compound; symmetry; case; theory; remark; result; experiment
In2Al3As4Sb; Cm; -; evGW0@r²SCAN; -; calculated lowest direct band-gap energy E_dir 1.692 eV; -
Cd2SSe; R3m; (0001) plane strained biaxially by +1.5%; HSE06 hybrid DFT; -; calculated lowest direct band-gap energy E_dir 1.650 eV; -
ScIn2AlN4; Cmmm; -; revTPSS; -; calculated lowest direct band-gap energy E_dir 0.991 eV; -
Lu2S2Te; Immm; -; DFT (PBEsol); -; calculated lowest direct band-gap energy E_dir 1.901 eV; -
Y2ScInN4; I4/mmm; -; TASK; -; calculated lowest direct band-gap energy E_dir 1.360 eV; -
barium oxide (BaO); F-43m; -; HSE06 hybrid DFT; -; calculated lowest direct band-gap energy E_dir 4.768 eV; BaO (NaCl type, Fm-3m): smallest direct gap 3.98 eV (single crystal, 2 K, direct gap at X point)
CaZnO2; P-4m2; -; r²SCAN+rVV10; -; calculated lowest direct band-gap energy E_dir 2.400 eV; -
In2C3N6; C2/m; +3% uniaxial strain along [100]; GW (G0W0 from r²SCAN); -; calculated lowest direct band-gap energy E_dir 3.124 eV; -
3R-indium monoselenide; -; at 4 gigapascals; revM06; -; calculated lowest direct band-gap energy E_dir 2.663 eV; InSe (rhombohedral, R3m) at ambient pressure: smallest direct gap 1.35 eV
AuSnAs; R3m; -; MS2; -; calculated lowest direct band-gap energy E_dir 1.083 eV; -
Rb2BaCd2O4; C2/m; -; DD-RSH-CAM; -; calculated lowest direct band-gap energy E_dir 4.192 eV; -
CsCl3; R-3m; -; DD-r²SCANH; -; calculated lowest direct band-gap energy E_dir 6.636 eV; -
SrAg2Se2; P-3m1; -; N12-SX; -; calculated lowest direct band-gap energy E_dir 1.422 eV; -
zirconium(IV) nitride (Zr3N4); R-3m; -; r²SCAN+SOC; -; calculated lowest direct band-gap energy E_dir 1.476 eV; "Zr3N4 (cubic Th3P4 type, I-43d): band gap 1.6 eV (direct; spectroscopy combined with theory, soft X-ray spectroscopy)"
Zn2GeSiSb4; I-4; -; PBE0; -; calculated lowest direct band-gap energy E_dir 1.469 eV; -
HfHgSe2; R-3m; lattice parameters set to HfHgS2 values; HSE06 hybrid DFT; -; calculated lowest direct band-gap energy E_dir 0.495 eV; -
BaMg2P2O8; R-3; -; r²SCAN+D4; -; calculated lowest direct band-gap energy E_dir 6.481 eV; -
Cu2YBiO6; R3; -; HSE06 hybrid DFT; doubtful; "calculated lowest direct band-gap energy E_dir 1.548 eV; highest spin moment of any atom 0.900 μB"; -
BeCuAgGeS4; I-4; -; HSE06 hybrid DFT; -; calculated lowest direct band-gap energy E_dir 1.711 eV; -
MgZnO2; Cmmm; (001) in-plane biaxial strain of +1%, no out-of-plane cell relaxation; HSE06 hybrid DFT; -; calculated lowest direct band-gap energy E_dir 3.737 eV; MgZnO2 (alloy, P63mc): band gap 4.5 eV (film)
A-type Y2O3; P-3m1; at 8 GPa; GW (G0W0 from HSE06); -; calculated lowest direct band-gap energy E_dir 6.950 eV; Y2O3 (Ia-3) at ambient pressure: band gap 5.6 eV (approximate)
CsZnAs; C2/m; -; mBJ; -; calculated lowest direct band-gap energy E_dir 1.779 eV; -
Cs2SrZn2Se3S; Cm; -; PBEsol+D3(BJ); -; calculated lowest direct band-gap energy E_dir 1.692 eV; -
Sr2Hf3O8; C2/m; at 4.5 GPa; HSE06 hybrid DFT; -; calculated lowest direct band-gap energy E_dir 6.204 eV; -
Ga4P3As; P-43m; on the lattice of Ga4P3Sb; vdW-DF3-opt2; -; calculated lowest direct band-gap energy E_dir 0.670 eV; -
copper(I) cyanide (CuCN); P6mm; -; evGW0@r²SCAN; -; calculated lowest direct band-gap energy E_dir 2.358 eV; -
yttrium orthoaluminate (YAlO3); P3m1; (0001) plane strained biaxially by -1%; DD-r²SCANH; -; calculated lowest direct band-gap energy E_dir 6.067 eV; -
4H-tin disulfide; -; (0001) plane strained biaxially by +3%; DD-RSH-CAM; -; calculated lowest direct band-gap energy E_dir 2.303 eV; unstrained SnS2 (P-3m1): smallest direct gap 2.88 eV (optical measurement)
zinc orthostannate (Zn2SnO4); I-42m; -; DFT-LDA; -; calculated lowest direct band-gap energy E_dir 1.062 eV; -
CsRbAgSb; Ama2; -; HSE06 hybrid DFT; -; calculated lowest direct band-gap energy E_dir 1.793 eV; -
lithium peroxide (LiO); P4_2/mnm; uniaxial strain ε = -0.8% along [100]; rSCAN; -; calculated lowest direct band-gap energy E_dir 4.385 eV; unstrained LiO (P63/mmc): optical gap 3.0 eV (powder, 295 K, UV/Vis diffuse reflectance)
HfSn2O6; P-31m; -; HSE06 hybrid DFT; -; calculated lowest direct band-gap energy E_dir 4.860 eV; -